Simulation summary

PW91 gives MgCd2S2Se [P3m1] a calculated band gap of 1.37 eV.
PBE+D3 predicts that MgZnO2 [P3m1] has a calculated band gap of 1.80 eV. In experiments on MgZnO2 (alloy, P63mc), the band gap is 4.5 eV (film).